With HSE06@PBE, we obtain for WMoTe4 (P-6m2) (+3.6% shear strain between [1-100] and [0001]) a computed energy band gap of 1.11 eV. With DFT-PBE, we obtain for VTiSi2 (Pmmm) a heat of formation of -0.42 eV per atom. Calculations on MnO2 (P4_2nm) with DFT-PBE yield a mean atomic volume of 9.5 Å³/atom. Experiment gives MnO2 (P42/mnm) a volume of 9.30 Å³/atom (diffraction). Calculations on a sheet of InI3 with DFT-PBE yield a conduction band minimum below the vacuum level of 4.57 eV. Calculations on WMo3S6Se2 (Cm) with DFT (LDA) (remark: doubtful) yield an electron effective mass of 0.52 m₀. Calculations on Li2AgCrF6 (P2_1/c) with PBE+U yield a net spin moment of 0.30 μ_B/atom. With DFT-PBEsol, we obtain for Na6SbBi (P-6m2) an elastic stiffness c44 of 8.04 GPa, a polycrystalline Poisson's ratio ν (Hill average) of 0.242, a polycrystalline longitudinal elastic wave velocity vl of 3.266 km/s, a transverse acoustic velocity vT in polycrystalline form of 1.906 km/s and an elastic Debye temperature θD of 203.5 K. With GFN1-xTB (tight binding), we obtain for GaAlAs2 (Cm) (+0.8% biaxial strain in the (100) plane) a mean atomic volume of 23.1 Å³/atom. Calculations on B1 BeS with GW (G₀W₀@PBE) yield a computed energy band gap of 1.75 eV. Measurements on BeS (F-43m) find a band gap of 5.5 eV. With DFT (LDA), we obtain for SnMgO2 (Cm) a computed energy band gap of 2.38 eV. With SevenNet-0 (machine-learned potential), we obtain for FeCoPd (P3m1) (remark: doubtful: it relaxed to a cell whose proportions differ from the given one's by over 8%) a lowest optical phonon frequency at Γ (imaginary shown as negative) of 33.41 cm-1. Calculations on cryolite-type Na3LuF6 with PET-MAD-S 1.6 (machine-learned potential) yield an incompressibility of 45 GPa. With DFT-PBEsol, we obtain for D022 NbAl3 (I4/mmm) (remark: without LO-TO splitting) an ω_max(Γ) of 360 cm-1. Calculations on Li2CoMnO4 (P2/c) with PBE+U yield an a-axis lattice constant of 5.108 Å, a cell parameter along the b axis of 5.957 Å, a cell length c of 5.037 Å and an angle β between the conventional lattice vectors a and c of 109.1 °. Calculations on Mg2ZnO3 (P-3m1) with HSE06@PBE yield a computed energy band gap of 4.97 eV. With DFT-PBE, we obtain for a sheet of ZrS2 (-1.5% uniaxial strain along a shortest lattice vector) (remark: without LO-TO splitting) an ω_max(Γ) of 338 cm-1.